{"compound": "In₃Ag₂Co₂Sb₃", "space_group": "P3m1, no. 156", "system": "at 2 GPa", "method": "HSE12s", "theoretical energy gap [eV]": 0.00}
{"compound": "Sc2MnAgC", "space_group": "P4/mmm", "method": "DFT (PBEsol)", "density of states within about 0.4 eV of the Fermi energy [states/eV per atom]": 0.731, "maximum local spin moment [μB]": 2.217}
{"compound": "Mg₄CdSnS₆", "space_group": "P2/m, no. 10", "method": "hybrid DFT (HSE06)", "atomic volume [Å^3/atom]": 19.2}
{"compound": "YAuTe₂", "space_group": "P-3m1, no. 164", "method": "DFT (LDA)", "theoretical energy gap [eV]": 0.00}
{"compound": "C2H5O3Re", "space_group": "P21/c", "system": "at 3 GPa", "method": "SCAN", "remark": "doubtful", "CBM effective mass [mₑ]": 4.79}
{"compound": "ScSn₂TaO₆", "space_group": "Fm-3m, no. 225", "method": "hybrid DFT (HSE06)", "enthalpy of formation [eV/atom]": -2.29}
{"compound": "SnBi₄S₇", "space_group": "Cm, no. 8", "system": "-1.5% uniaxial strain along [100]", "method": "DFT (PBEsol)", "energy relative to the unstrained structure [meV atom⁻¹]": 0.473, "uniaxial stress (tension positive) [GPa]": -0.402}
{"compound": "Li₃AgI₄", "space_group": "Amm2, no. 38", "method": "PET-OMat-S (machine-learned potential)", "Hill shear modulus [GPa]": 4.61, "E_VRH [GPa]": 12.63, "isotropic Poisson ratio (VRH)": 0.370, "longitudinal wave speed cL in a polycrystal [km s⁻¹]": 2.403, "speed of sound (shear waves, polycrystal) [km s⁻¹]": 1.091, "Debye temperature derived from elastic moduli [K]": 112.9}
{"compound": "Na2BaIrO4", "space_group": "I-4m2", "method": "hybrid DFT (HSE06)", "mass density [g cm⁻³]": 5.839, "average distance from each atom to its closest neighbor [angstrom]": 2.168, "unit-cell parameter a [angstrom]": 5.980, "cell parameter along the c axis [angstrom]": 6.990, "average distance from the Na site to its first coordination shell [angstrom]": 2.609}
{"compound": "cubic perovskite potassium manganese chloride", "system": "-1% biaxial strain in the (111) plane", "method": "DFT (r2SCAN)", "net magnetization [Bohr magnetons per atom]": 0.00}
{"compound": "ZnGaSnSb₃", "space_group": "Imm2, no. 44", "method": "BEEF-vdW", "enthalpy of formation [eV/atom]": -0.07}
{"compound": "AgCuAu₃Sn₃", "space_group": "P3m1, no. 156", "system": "+1.5% biaxial strain in the (10-10) plane", "method": "PET-OMat-S (machine-learned potential)", "energy relative to the unstrained structure [meV atom⁻¹]": 1.967, "⟨σ∥⟩ (tension positive) [GPa]": 1.000}
{"compound": "BaPdAgBiSb", "space_group": "Pma2, no. 28", "system": "at 3 GPa", "method": "DFT (r2SCAN)", "atomic volume [Å^3/atom]": 25.6}
{"compound": "Sc₂PdSb₃", "space_group": "P-4m2, no. 115", "system": "+1.5% biaxial strain in the (001) plane, other dimensions held", "method": "optB88-vdW", "density of states within about 0.2 eV of the Fermi energy [states/eV per atom]": 0.666}
{"compound": "WSe2", "space_group": "P-6m2", "method": "HSE06+D3", "CBM effective mass [mₑ]": 0.53}
{"compound": "ordered Ba₀.₅Sr₀.₅IrRh₂In₄", "space_group": "P2/m, no. 10", "method": "vdW-DF", "remark": "doubtful: it includes the strain energy of another functional's geometry", "enthalpy of formation [eV/atom]": -0.22}
{"compound": "MgVO₃", "space_group": "Cmcm, no. 63", "system": "+2.4% biaxial strain in the (100) plane", "method": "mBJ", "net magnetization [Bohr magnetons per atom]": 0.20}
{"compound": "TiCu₂Ga", "space_group": "Fm-3m, no. 225", "method": "GAM", "atomic volume [Å^3/atom]": 13.9}
{"compound": "Cu₉Hg₂Ge", "space_group": "P4/mmm, no. 123", "method": "DFT (PBEsol)", "enthalpy of formation [eV/atom]": 0.05}
{"compound": "rock salt yttrium mononitride", "system": "+1.6% biaxial strain in the (110) plane", "method": "DFT (r2SCAN)", "theoretical direct gap Eg,dir [eV]": 0.983, "measured": "unstrained YN (Fm-3m): smallest direct gap 1.45 eV (powder, optical absorption edge)"}
{"compound": "ordered TiSi₀.₅Ge₀.₅O₄", "space_group": "I-4m2, no. 119", "system": "on the lattice of Zr2SiGeO8", "method": "ωB97X", "theoretical direct gap Eg,dir [eV]": 8.936, "median of the optical transition energies [eV]": 12.52}
{"compound": "TiCo₄Ge₃", "space_group": "I4/mmm, no. 139", "system": "at 9 GPa", "method": "DFT (r2SCAN)", "density of states within about 0.2 eV of the Fermi energy [states/eV per atom]": 0.246, "spin polarisation in the vicinity of the Fermi level [%]": 77.20, "maximum local spin moment [μB]": 1.044}
{"compound": "Zr5MoCu2", "space_group": "I4/mmm", "method": "MACE-MPA-0 (machine-learned potential)", "bulk modulus K [GPa]": 100}
{"compound": "LaAlO3", "space_group": "Imma", "method": "DFT (PBEsol)", "theoretical direct gap Eg,dir [eV]": 3.778, "measured": "LaAlO3 (R-3c): band gap 5.6 eV (single crystal, optical measurement)"}
{"compound": "TiNiCo2", "space_group": "P4/mmm", "method": "DFT (r2SCAN)", "remark": "doubtful", "stiffness matrix element C12 [GPa]": 172.8, "stiffness matrix element C13 [GPa]": 139.1, "stiffness matrix element C33 [GPa]": 226.1, "stiffness matrix element C44 [GPa]": 142.1, "maximum local spin moment [μB]": 1.326, "isotropic Poisson ratio (VRH)": 0.280}
{"compound": "ScPt₃Ge", "space_group": "P4mm, no. 99", "method": "PBEsol+SOC", "density of states within about 0.2 eV of the Fermi energy [states/eV per atom]": 0.392}
{"compound": "MnRuFeAl", "space_group": "F-43m, no. 216", "method": "optPBE-vdW", "remark": "not the ground state; without LO-TO splitting", "top zone-centre optical mode [cm⁻¹]": 341}
{"compound": "ordered LuSe₀.₈S₀.₂", "space_group": "I4/mmm, no. 139", "method": "DFT (r2SCAN)", "unit-cell parameter a [angstrom]": 3.894, "cell parameter along the c axis [angstrom]": 28.50, "mass density [g cm⁻³]": 9.393, "average distance from each atom to its closest neighbor [angstrom]": 2.720}
{"compound": "Hf2NiSi2", "space_group": "C2/m", "system": "+2.4% biaxial strain in the (001) plane", "method": "hybrid DFT (HSE06)", "density of states within about 0.2 eV of the Fermi energy [states/eV per atom]": 0.311, "energy relative to the unstrained structure [meV atom⁻¹]": 14.45, "⟨σ∥⟩ (tension positive) [GPa]": 6.425}
{"compound": "Zr7C3N4", "space_group": "R-3m", "system": "-0.5% uniaxial strain along [11-20]", "method": "DFT (r2SCAN)", "unit-cell parameter a [angstrom]": 3.286, "cell parameter along the c axis [angstrom]": 56.29, "mass density [g cm⁻³]": 6.937, "average distance from each atom to its closest neighbor [angstrom]": 2.294, "min. C–1NN distance [angstrom]": 2.285, "first-shell C bond distance (max.) [angstrom]": 2.357}
{"compound": "MnPt2Al", "space_group": "Cmmm", "method": "LDA (VWN)", "remark": "not the ground state", "net magnetization [Bohr magnetons per atom]": 0.99}
{"compound": "Fe3Co5Pd2", "space_group": "P3m1", "method": "mTASK", "density of states within about 0.2 eV of the Fermi energy [states/eV per atom]": 0.836, "spin polarisation in the vicinity of the Fermi level [%]": -70.07, "maximum local spin moment [μB]": 3.130}